Computed values

MoPO5 (P4/n) / DFT (PBEsol) / largest spin moment on one atom: 0.816 μB
MoTaV2O8 (Cm) / DFT (PBE) / largest spin moment on one atom: 1.360 μB
CsAlO2 (Fd-3m), neutral Al vacancy (V_Al), 32-atom cell / DFT (PBE) / largest spin moment on one atom: 0.532 μB
Ti2NbVO8 (P1) / DFT-LDA (remark: doubtful: the moment doesn't fit the electron count, so bands are partly filled on this k-mesh) / largest spin moment on one atom: 1.014 μB
Hg2MnReO6 (Fm-3m) / HSE06 hybrid DFT (remark: not the ground state) / largest spin moment on one atom: 3.913 μB
CrOBr, two-dimensional (2D) nanosheet / DFT (PBEsol) / largest spin moment on one atom: 2.377 μB
Mn3O4 (I41/amd) / DFT (PBE) (remark: not the ground state) / largest spin moment on one atom: 3.781 μB; vs lab value: ordered moment = 3.17 μB (hausmannite, for Mn, 29 K, octahedral B' site)
Mn3Sn (P63/mmc) / DFT (PBE) / largest spin moment on one atom: 1.741 μB; vs lab value: ordered moment = 3 μB (for Mn, by neutron diffraction)